At the PBEsol level, ZnGa2GeO6 (space group R3) (remark: without LO-TO splitting) shows a highest zone-center phonon frequency of 672 cm-1. According to LDA, RuNb3C2N2 (space group P3m1) has a density of states within about 0.2 eV of the Fermi level of 0.449 states/eV per atom. At the PBEsol level, Ti3NbN2 (space group Imma) shows a density of 5.920 g/cm³, a mean distance to the nearest neighbour of 2.064 Å, a lattice constant a of 6.055 Å, a lattice constant b of 6.939 Å, a lattice constant c of 7.064 Å and a mean distance from the Nb site to its 3 nearest neighbours of 2.110 Å. Experiment gives ReTe2 (orthorhombic, Pbca) a density of 9.712 g/cm³ (X-ray density). According to r2SCAN+rVV10, rhenium ditelluride (ReTe2) (space group P-6m2) has a density of 8.878 g/cm³, a mean distance to the nearest neighbour of 2.690 Å, a lattice constant a of 3.688 Å, a lattice constant c of 21.02 Å and a mean distance from the Re site to its 6 nearest neighbours of 2.690 Å. According to mBEEF, Co2PdSiO4 (space group Fmm2) (under biaxial strain of -3% in the (001) plane) has a volume of 11.7 Å³/atom. According to PBEsol, AuSnSb (space group P4222) has a volume of 25.3 Å³/atom. According to PET-OMAD-S (machine-learned potential), Cd3Zn3SeTe5 (space group P2/m) has a lowest optical phonon at the zone centre (negative if imaginary) of -55.04 cm⁻¹. According to r²SCAN, scandium sesquitelluride (Sc2Te3) (space group Fddd) (+2.4% [100]/[001] shear strain) has an energy relative to the unstrained cell of 1.596 meV/atom and a shear stress of 0.703 GPa. At the PBEsol level, ScMn2Ga5 (space group I4/mmm) (ferromagnetic order) shows a net magnetic moment of 0.54 μB/atom. According to MGGAC, La2Sc2HfZrPt4 (space group C222) (+6.75% [100]/[001] shear strain) has a density of states within about 0.2 eV of the Fermi level of 0.914 states/eV per atom. At the HSEsol level, Tl2CdPbS4 (space group I-42m) shows a calculated band gap of 1.20 eV. At the PBEsol level, Mg4CdSnS6 (space group P2/m) (at the lattice parameters of Mg4CdZnS6) shows a calculated smallest direct gap of 1.889 eV. Experiment gives InP (F-43m) a volume of 25.03 Å³/atom (diffraction). At the r2SCANh level, cubic indium monophosphide (space group F-43m) shows a volume of 25.5 Å³/atom. At the PET-MAD-S 1.6 (machine-learned potential) level, TaHfC2 (space group C2/m) shows a bulk modulus of 237 GPa. According to r²SCAN, HfMoN2 (space group P-6m2) (pressurized to 8 GPa) has a density of states within about 0.2 eV of the Fermi level of 0.342 states/eV per atom. According to HSE06, BaRhIrSn2 (space group I-4m2) (remark: without LO-TO splitting) has a highest zone-center phonon frequency of 218 cm-1. According to MS2, YRu3AlSn (space group P6/mmm) (remark: doubtful: it includes the strain energy of another functional's geometry) has an energy relative to the P-6m2 order of -0.312 meV/atom. At the HSE06 level, ScHfNO2 (space group I2_12_12_1) shows a lattice constant a of 5.359 Å, a lattice constant b of 5.670 Å, a lattice constant c of 7.989 Å, a density of 7.372 g/cm³, a mean distance to the nearest neighbour of 2.064 Å and a shortest distance from Hf to its first shell of neighbours of 2.034 Å. According to MS-PBEl, NaAgI6 (space group P-1) (under biaxial strain of +0.75% in the (001) plane) has a calculated smallest direct gap of 0.653 eV. According to rev-vdW-DF2, HfZrMoS6 (space group P312) (remark: doubtful: the cells may be in different spin or electronic states, so their differences needn't come from the stated change) has a volume of 20.1 Å³/atom. According to PBEsol, CaFeO2 (space group P4/mmm) (pressurized to 4 GPa) has a spin polarisation near the Fermi level of -56.14 % and a largest spin moment on one atom of 2.552 μB. At the PBEsol level, CuInSiTe4 (space group I-4) shows a calculated smallest direct gap of 0.998 eV. At the PET-OMAD-S (machine-learned potential) level, YHf2N3 (space group I4/mmm) shows a formation energy of -1.91 eV/atom. At the r²SCAN level, RbKH2S2O6 (space group P1) shows a calculated smallest direct gap of 5.448 eV.